According to DFT-r2SCAN, Ge2Te3 (space group P-31m) has a volume of 37 Å3/atom.
According to DFT-r2SCAN, Fe2TaAl (space group P4/mmm) has a volume of 13 Å3/atom.
At the DFT-HSE06 level, BaLa2Y2O7 (space group P42/mnm) shows a volume of 16 Å3/atom.
According to r²SCAN+rVV10, Cs2Te2 (space group P6_3/mmc) has a volume of 50 Å3/atom.
At the r²SCAN+U level, iron(II) orthogermanate (Fe2GeO4) (space group Fd-3m) shows a volume of 11 Å3/atom. When it is measured, the volume is 10.63 Å³/atom (diffraction).
At the DFT-r2SCAN level, NiSb2 (space group Pnnm) shows a volume of 21 Å3/atom. Experiment gives it a volume of 20.95 Å³/atom (diffraction).
At the DFT-r2SCAN level, KNi2S2 (space group I4/mmm) shows a volume of 18 Å3/atom. Experiment gives it a volume of 18.44 Å³/atom (diffraction).
At the r²SCAN+rVV10 level, AgMg2InTe4 (space group I-4) shows a volume of 33 Å3/atom.
According to r²SCAN+U, NdCu3Fe4O12 (space group Im-3) has a volume of 10 Å3/atom. In the lab, it shows a volume of 9.92 Å³/atom (300 K, diffraction).
At the DFT-r2SCAN level, Ti5Sb (space group C2/m) shows a volume of 18 Å3/atom.
According to DFT-r2SCAN, ScNi4Au (space group F-43m) has a volume of 13 Å3/atom.
According to DFT-r2SCAN, BaSi(PO4)2 (space group C2/m) has a volume of 12 Å3/atom.
According to DFT-r2SCAN, Ho4PdGa12 (space group Im-3m) has a volume of 18 Å3/atom.
According to r²SCAN+rVV10, Pb3CdSe4 (space group R-3m) has a volume of 27 Å3/atom.
At the DFT-r2SCAN level, Fe4Co5 (space group I4/mmm) shows a volume of 11 Å3/atom.
At the DFT-r2SCAN level, Ti3InN (space group Pm-3m) shows a volume of 15 Å3/atom.
At the DFT-r2SCAN level, Nb4O5 (space group Cmmm) shows a volume of 12 Å3/atom. In experiments on Nb4O5 (P42/nmc), the volume is 11.83 Å³/atom (diffraction).
At the r²SCAN+U level, Gd3CuO6 (space group P-1) shows a volume of 13 Å3/atom.
According to DFT-r2SCAN, NaAgF2 (space group R-3m) has a volume of 13 Å3/atom.
According to DFT-r2SCAN, Ba2NiH5 (space group P4/nmm) has a volume of 15 Å3/atom.
At the DFT-r2SCAN level, KAs2 (space group C2/m) shows a volume of 29 Å3/atom.
According to DFT-r2SCAN, Li6OsN4 (space group P42/nmc) has a volume of 10 Å3/atom.
According to DFT-r2SCAN, Co2Si-type distrontium germanide has a volume of 34 Å3/atom. When it is measured, the volume is 33.67 Å³/atom (diffraction).
According to DFT-HSE06, manganese(II) tellurite (MnTeO3) (space group Pnma) has a volume of 13 Å3/atom.